First-principles data

When Mg2SnO4 [C2/m] is calculated with DFT (PBEsol), the conduction-band effective mass is 0.29 m_0.
We ran r²SCAN+SOC on MoTa [Fd-3m, No. 227] (keeping the WMo lattice) (remark: doubtful) and found that its average band velocity magnitude at E_F is 7.177 10⁵ m/s.
When CaTiH4 [R-3m] is calculated with HSE06 hybrid DFT, the N(E) within ~0.2 eV of E_F is 0.162 states/eV per atom, the G_VRH is 58.31 GPa, the Young's modulus (Voigt–Reuss–Hill average) is 142.5 GPa, the c11 is 155.3 GPa, the c12 is 49.81 GPa and the c13 is 41.94 GPa.
When Ag2Ga2STe3 [P1, No. 1] (P1 ordered phase, 58% dissimilar pairs) is calculated with PET-OMAD-S (machine-learned potential), the average volume per atom is 28 Å3/atom.
Measurements on unstrained Cu2ZnGeSe4 (I-42m) find a volume of 21.73 Å³/atom (diffraction). When stannite-type CZGSe (+1.5% biaxial strain parallel to (110)) is calculated with r2SCAN meta-GGA, the average volume per atom is 22 Å3/atom.
When CuHf2IrTi2 [P4/mmm, No. 123] is calculated with DFT (PBEsol), the N(E) within ~0.2 eV of E_F is 0.474 states/eV per atom, the G_VRH is 72.54 GPa, the Young's modulus (Voigt–Reuss–Hill average) is 188.7 GPa, the c11 is 251.6 GPa, the c12 is 106.9 GPa and the c13 is 123.3 GPa.
When Fe5In2Si [Fmmm, No. 69] is calculated with r2SCAN meta-GGA (remark: not the ground state), the N(E) within ~0.4 eV of E_F is 0.915 states/eV per atom, the spin polarization near E_F is -40.43 % and the maximum spin magnetic moment on a single atom is 2.642 μ_B.
When NiPd2Sn4 [R-3m, No. 166] ([1-100] axis strained uniaxially by +3%) is calculated with HISS, the computed band-gap energy is 0.0 eV.
When NiCoGe [P63/mmc] is calculated with DFT-LDA, the N(E) within ~0.2 eV of E_F is 0.800 states/eV per atom.
When Hg2Zn5S7 [I-4m2] is calculated with DFT (PBEsol), the K_0 is 73 GPa.
We ran DFT (PBEsol) on copper barium tin sulfide [I222, No. 23] (at p = 4 GPa) and found that its average volume per atom is 21 Å3/atom.
We ran DFT (PBEsol) on CoIr2Ni13 [P4/mmm, No. 123] and found that its average volume per atom is 11 Å3/atom.